Calculated properties

Cd4SSe3 (space group R3m); r²SCAN0+SOC; calculated band gap 2.31 eV
BiSb3O8 (space group C2); HSE06; calculated band gap 3.81 eV
Cu2GeTe3 (space group Imm2, #44), (010)-plane biaxial strain: +1%; PBEsol+D3(BJ); calculated band gap 0.00 eV
Hf2Ru (space group P-3m1, #164); HSE06; calculated band gap 0.00 eV
LiO (space group P-62m, #189), under uniaxial strain of +3% in the [1-100] direction, other dimensions fixed; PBEsol0; calculated band gap 4.80 eV [measured: unstrained LiO (P63/mmc): optical gap = 3.0 eV (powder, 295 K, UV/Vis diffuse reflectance)]
Au3In2Ti (space group P4/mmm, #123); HSE06; calculated band gap 0.00 eV
FeO4 (space group I-42m, #121), external pressure of 6 GPa; DSH; calculated band gap 1.88 eV
TiSiO4 (space group Cmmm); PBE0; calculated band gap 3.43 eV
CuPt-ordered AlInP2; optB88-vdW; calculated band gap 1.41 eV [measured: Al0.5In0.5P (alloy, F-43m): smallest direct gap = 2.61 eV (film, 6e+17 carriers per cm³, p-type cladding layer in laser structure, photoreflectance)]
AgAuNa2Se2 (space group P-6m2, #187), constrained to the Na2AgAuTe2 lattice; HSE06; calculated band gap 0.00 eV
orthorhombic NiGe (space group Pnma), -1% uniaxial strain along [001]; HSE06; calculated band gap 0.00 eV
IrSrZn2 (space group R3m, #160), (0001)-plane biaxial strain: -1.5%; LDA; calculated band gap 0.00 eV
LaMgNi2P2 (space group P-3m1, #164); WC; calculated band gap 0.00 eV
Sb2Se2Te (space group R3m, #160), uniaxial [1-100] strain of -1.2%; HSE06+D3(BJ); calculated band gap 0.42 eV
Cd3SeTe3Zn (space group R3m, #160); HLE17; calculated band gap 1.35 eV
C2TaW (space group Pmm2, #25); HSE06; calculated band gap 0.00 eV
CaCu2GeTi (space group I-4m2, #119), constrained to the CaTiIr2Ge lattice; HISS; calculated band gap 0.00 eV
AlBiO3 (space group C2/m, #12); HSE06; calculated band gap 3.75 eV
AuLaS2 (space group Pnnm, #58); LDA+SOC; calculated band gap 1.26 eV
LuNaO2 (space group P6_3/mmc, #194), uniaxial [1-100] strain of +1%; B1WC; calculated band gap 4.96 eV
As4BC4Li (space group P-43m, #215); B3LYP; calculated band gap 3.89 eV
MgSSeZn (space group Pmm2, #25), external pressure of 2 GPa; LDA; calculated band gap 1.95 eV
Se6TaZr2 (space group P-3m1, #164); HISS+SOC; calculated band gap 0.00 eV
CsF6GaSn (space group P1, #1); LDA; calculated band gap 4.35 eV
Cu2O3Si (space group Cmc2_1, #36), (100)-plane biaxial strain: -0.8%; HSE06+D3(BJ); calculated band gap 2.90 eV
PdPtSi (space group F-43m, #216); SCAN; calculated band gap 0.00 eV
Mn6GaSn2Si3 (space group Cmmm), at 8 GPa; r2SCAN; calculated band gap 0.00 eV
rocksalt MgSe; EV93; calculated band gap 2.11 eV [measured: MgSe (zincblende, F-43m): band gap = 4.0 eV]
Ni8Sn (space group I4/mmm, #139), +3% (001) biaxial strain, out-of-plane dimension fixed; PBEsol; calculated band gap 0.00 eV
Au3Li (space group P4/mmm, #123); HISS; calculated band gap 0.00 eV
L12 Pd3Pt (space group Pm-3m, #221), (001)-plane biaxial strain: -2%; HSE06; calculated band gap 0.00 eV
AgI6LiPb2 (space group R3, #146); SCAN; calculated band gap 2.64 eV